Computed values

## SnZnSe2 [P63mc, hexagonal]
HSE06 results
calculated lowest direct band-gap energy E_dir: 1.582 eV

## germanium oxide (GeO2) [P1, triclinic]
HSE06 results
calculated lowest direct band-gap energy E_dir: 5.699 eV
experimental value: GeO2 (rutile, P42/mnm): band gap = 4.68 eV

## Rb2ZrClI3Br2 [Cm, monoclinic], uniaxial strain ∥ [001]: +1%
HSE06 results
calculated lowest direct band-gap energy E_dir: 2.991 eV

## tin(II) sulfide (SnS) [Cmc21, orthorhombic]
r²SCANh results
calculated lowest direct band-gap energy E_dir: 1.765 eV
experimental value: SnS (orthorhombic layered Pmcn, Pnma): smallest direct gap = 1.29 eV (300 K, polarised photoluminescence)

## LaInSe3 [Pnma, orthorhombic]
DD-RSH-CAM results
calculated lowest direct band-gap energy E_dir: 1.806 eV

## strontium trisulfide (SrS3) [Aea2, orthorhombic], keeping the BaS3 lattice
r2SCAN results
calculated lowest direct band-gap energy E_dir: 1.455 eV

## K3YV2O8 [P-3m1, trigonal]
r2SCAN results
calculated lowest direct band-gap energy E_dir: 3.918 eV

## AgZnAsO4 [I-4, tetragonal]
DD-RSH-CAM results
calculated lowest direct band-gap energy E_dir: 5.523 eV

## Cs2AuCl [P4/mmm, tetragonal]
HSE06 results
calculated lowest direct band-gap energy E_dir: 3.240 eV

## Ag3AuS2 [R-3m]
LC-ωPBE results
calculated lowest direct band-gap energy E_dir: 7.114 eV

## KInTe2 [I4/mcm], on the lattice of TlInTe2
HSE06 results
calculated lowest direct band-gap energy E_dir: 1.964 eV

## MoSeTe [R3m], +3% biaxial strain in the (0001) plane, other dimensions held
vdW-DF-cx results
calculated lowest direct band-gap energy E_dir: 1.112 eV

## MgCdS2 [R3m], at 6 GPa
HSE12 results
calculated lowest direct band-gap energy E_dir: 3.555 eV

## ThOsH6 [R-3m, rhombohedral], +3% (10-10) biaxial strain
HSE12 results
calculated lowest direct band-gap energy E_dir: 3.960 eV

## RbAgS [P4/nmm, tetragonal]
r²SCAN0 results
calculated lowest direct band-gap energy E_dir: 2.668 eV

## Sn2PbSiO8 [Cmm2, orthorhombic], keeping the Sn2GeSiO8 lattice
MS2 results
calculated lowest direct band-gap energy E_dir: 1.907 eV